First-principles data

HSE06 predicts that hexagonal BaSrNi$_{2}$S$_{6}$ [P$\bar{6}$m2, No. 187] (1/1 superlattice) (remark: doubtful) has a calculated energy band gap of 0.53 eV.
PBEsol+DMFT gives rhombohedral VGeO$_{2}$ [R$\bar{3}$m, No. 166] a calculated energy band gap of 0.00 eV.
r²SCAN gives monoclinic CoPdSi$_{2}$ [P2$_{1}$/m, No. 11] (1/1 superlattice) a calculated energy band gap of 0.00 eV.
LDA (VWN) gives a freestanding sheet of Sb$_{2}$S$_{2}$Te (2L, parallel orientation, S eclipsing S) a calculated energy band gap of 0.91 eV.
HSE06 predicts that tetragonal Hf$_{2}$Zr$_{2}$MnFe$_{3}$ [P4mm, No. 99] (2/2 superlattice) has a calculated energy band gap of 0.00 eV.
LDA+SOC predicts that WIr2Ga [P4/mmm] has a calculated energy band gap of 0.00 eV.
PBEsol+DMFT gives Fe2PtPdSi2 [P4mm] a calculated energy band gap of 0.00 eV.
rMS-RPBEl gives orthorhombic ScTiAu$_{2}$ [Pmm2, No. 25] (1/1 superlattice) a calculated energy band gap of 0.00 eV.
HSE06 gives L21 MnCo$_{2}$Ge a calculated energy band gap of 0.00 eV. Experiment gives it a band gap of 0 eV (L21 Heusler, metallic, no gap).
HSE06 gives monoclinic WBC [P2/m, No. 10] (1/1 superlattice) a calculated energy band gap of 0.00 eV.
WC gives monoclinic PbSeS [P2/m, No. 10] (1/1 superlattice) a calculated energy band gap of 0.25 eV.
OFR2 gives AgCuTh₂As₂O₂ [P4̄m2] a calculated energy band gap of 0.00 eV.
PBEsol predicts that orthorhombic WRh$_{2}$Ni [Amm2, No. 38] has a calculated energy band gap of 0.00 eV.
HSE06 predicts that Li2AuSb [F-43m] has a calculated energy band gap of 0.00 eV.
HSE12 gives tetragonal PtPdFe$_{3}$ [I4mm, No. 107] a calculated energy band gap of 0.00 eV.
HSE03 predicts that rhombohedral ZnCdC$_{2}$N$_{4}$ [R$\bar{3}$m, No. 166] (1/1 superlattice) has a calculated energy band gap of 3.28 eV.
SOGGA predicts that rhombohedral SrNi$_{2}$Ge [R$\bar{3}$m, No. 166] has a calculated energy band gap of 0.00 eV.
HSE06 gives Sc2VPO8 [I-4m2] (1 + 1 superlattice) a calculated energy band gap of 4.53 eV. Experiment gives ScV0.5P0.5O4 (alloy, I41/amd) a band gap of 3.46 eV (295 K, diffuse reflectance).
M05 predicts that orthorhombic Li$_{2}$Au$_{2}$SeS [Amm2, No. 38] (1/1 superlattice) has a calculated energy band gap of 2.73 eV.
HSE06 predicts that tetragonal Hf$_{3}$Zr$_{3}$Ru$_{4}$Ir$_{2}$ [P4/mmm, No. 123] (1/1 superlattice) has a calculated energy band gap of 0.00 eV.
HSEsol+SOC predicts that rhombohedral Sc$_{2}$TaNbN$_{4}$ [R3m, No. 160] (2/2 superlattice) has a calculated energy band gap of 0.37 eV.
HSE06 predicts that monoclinic Ba$_{2}$CPNI$_{2}$ [Cm, No. 8] has a calculated energy band gap of 3.59 eV.
r²SCAN+SOC gives monoclinic Ag$_{2}$ZnCdInGa [Pm, No. 6] (1/1 superlattice) a calculated energy band gap of 0.00 eV.
LDA gives hexagonal Ag$_{2}$B [P6$_{3}$/mmc, No. 194] a calculated energy band gap of 0.00 eV.
r²SCANh gives ZnHg2SSe2 [Cmc21] a calculated energy band gap of 0.73 eV.
HSE06 predicts that monoclinic HfZrTeSe [Pm, No. 6] (1/1 superlattice) has a calculated energy band gap of 0.00 eV.
PBEsol predicts that CsKNbVN4 [F-43m] (1 + 1 superlattice) has a calculated energy band gap of 1.01 eV.
HSE06 gives hexagonal AgNiIn$_{2}$ [P$\bar{6}$m2, No. 187] a calculated energy band gap of 0.00 eV.
r²SCAN predicts that Mg2Y3Zn [P-3m1] has a calculated energy band gap of 0.00 eV.
optPBE-vdW predicts that monoclinic BaNiPdGa [P2/m, No. 10] (1/1 superlattice) has a calculated energy band gap of 0.00 eV.
BEEF-vdW gives orthorhombic Ba$_{2}$Ga$_{6}$SiGe [Amm2, No. 38] (1/1 superlattice) a calculated energy band gap of 0.00 eV.
LDA gives Zr2PtCo3Ge4 [P-4m2] a calculated energy band gap of 0.00 eV.